DFT-HSE06 predicts that Hg3AsS4Br (#186) has an atomic volume of 27.0 A^3/atom. Measurements on K2EuGeSe5 (P21/c) find a volume of 29.22 Å³/atom (167 K, diffraction). LAK predicts that K2EuGeSe5 (P21/c) has an atomic volume of 30.2 A^3/atom. In experiments on LaPt2 (Fd-3m), the volume is 19.63 Å³/atom (diffraction). vdW-DF-cx gives C15 LaPt2 (#227) an atomic volume of 19.5 A^3/atom. In experiments on Bi2O2Se (I4/mmm), the volume is 18.49 Å³/atom (diffraction). vdW-DF3-opt2 predicts that bismuth oxyselenide (#139) has an atomic volume of 18.7 A^3/atom. DFT (LDA) gives C14 YOs2 (#194) an atomic volume of 17.2 A^3/atom. When CuSe3Br (Pmna) is measured, the volume is 24.80 Å³/atom (diffraction). B3LYP predicts that CuSe3Br (#53) has an atomic volume of 29.9 A^3/atom. In the lab, SrTa2O6 (Pnma) shows a volume of 13.12 Å³/atom (diffraction). rVV10 gives alpha-strontium metatantalate an atomic volume of 13.6 A^3/atom. As measured, MnS2 (Pa-3) has a volume of 18.76 Å³/atom (diffraction). DFT (LDA) predicts that hauerite (manganese disulphide) (#205) has an atomic volume of 13.1 A^3/atom.